Simulation summary

With DFT-PBE, we obtain for Ti in Fm-3m (+1.6% uniaxial strain along [110]) a volume of 17 Å³ per atom. When unstrained Ti (P63/mmc) is measured, the volume is 17.66 Å³/atom (diffraction).

With DFT-PBEsol, we obtain for MoCSi in I4mm, no. 107 ((001) in-plane biaxial strain of +0.8%) a density of states within about 0.2 eV of the Fermi level of 0.406 states/eV per atom, a mean Fermi velocity of 4.670 10⁵ m/s, an energy relative to the unstrained cell of 1.682 meV/atom and a mean in-plane stress, positive in tension of 2.757 GPa.

With DFT-PBEsol, we obtain for La$_{2}$TiFeO$_{6}$ in R-3, no. 148 ((0001) in-plane biaxial strain of +1%) a strain normal to the (0001) plane of -1.009 %.

With DFT (r2SCAN), we obtain for YBCO (YBa2Cu3O7) a volume of 13 Å³ per atom. In experiments on it, the volume is 13.24 Å³/atom (diffraction).

Calculations on LiTlTaP$_{3}$ in Ama2, no. 40 with DFT-PBE yield a density of states within about 0.4 eV of the Fermi level of 0.301 states/eV per atom.

Calculations on rhombohedral BiFeO3 in R3c (+2% uniaxial strain along [0001]) with DFT (r2SCAN) (remark: not the ground state) yield a net magnetic moment of 1.0 μB per atom. Experimentally, BiFeO3 (perovskite) has a saturation moment per atom of 0.01 μB (in a saturating field, 5 K, weak ferromagnetism of canted antiferromagnet, epitaxial film, SQUID magnetometry).

With DFT-PBE, we obtain for quartz (SiO$_{2}$) in P3$_{2}$21, no. 154 (biaxially strained by -1.5% in the (0001) plane, cell otherwise fixed) (remark: without LO-TO splitting) a highest zone-center phonon frequency of 1132 cm⁻¹. As measured, unstrained SiO2 (P3221) has a highest zone-centre phonon of 1157 cm⁻¹ (1.5 K, infrared reflectivity fit).

Calculations on ZrNCl in R-3m (-1.5% biaxial strain in the (0001) plane) with DFT (r2SCAN) yield a hole mass (harmonic mean over directions) of 0.876 m_e.

With PBE0@PBE, we obtain for ordered InTe$_{0.5}$Se$_{0.5}$ in P3m1, no. 156 a computed band gap of 1.4 eV.

With DFT-PBEsol, we obtain for Zr$_{2}$CN in P4/mmm, no. 123 (+2.25% [100] uniaxial strain) (remark: without LO-TO splitting) a highest zone-center phonon frequency of 530 cm⁻¹.

With LAK, we obtain for MoPt$_{2}$Si$_{3}$ in Pmc2$_{1}$, no. 26 a computed band gap of 0.0 eV.

Calculations on α-quartz GeO2 in P3221 with DFT-PBE yield a static dielectric constant of 6. Experimentally, GeO2 (P42/mnm) has a static permittivity of 14.5 (single crystal, in the basal plane, infrared reflectance).

With DFT (r2SCAN), we obtain for NiRu in Pmm2, no. 25 (remark: doubtful: it includes the strain energy of another functional's geometry) a formation energy of 0.1 eV per atom.

With DFT-PBEsol, we obtain for ordered Mg$_{0.25}$Zn$_{0.75}$O in I-42m, no. 121 ((001) in-plane biaxial strain of +3%) a volume of 12 Å³ per atom.

With WC, we obtain for Zr$_{3}$CN$_{2}$ in C2/m, no. 12 (+3.6% [001]/[010] shear strain) a computed band gap of 0.0 eV.

Calculations on β-GaSe with PBEsol+D3 yield a computed band gap of 0.8 eV. When GaSe (P63/mmc) is measured, the band gap is 2.01 eV (295 K, photoluminescence peak).